DFT results

Formula	Space group	Case	Functional	Remark	Result	lab value
Zn3V2O8	Cmce	Ag substituting for V, 1 in 4	revPBE0	doubtful: it relaxed to a cell whose proportions differ from the given one's by over 8%	calculated largest gap near E$_{F}$ 1.935 eV; calculated energy separation between the highest filled and lowest empty states 1.935 eV; net spin magnetic moment per cell 4 Bohr magnetons; largest on-site spin moment 1.047 Bohr magnetons	undoped Zn3V2O8 (Cmce): band gap = 2.96 eV (powder, UV-vis absorption edge with integrating sphere)
wolframite-type ScNbO$_{4}$	-	-	revPBE0	-	calculated largest gap near E$_{F}$ 5.985 eV; calculated energy separation between the highest filled and lowest empty states 5.985 eV	band gap = 4.8 eV (monoclinic wolframite-type, powder, UV-vis diffuse reflectance)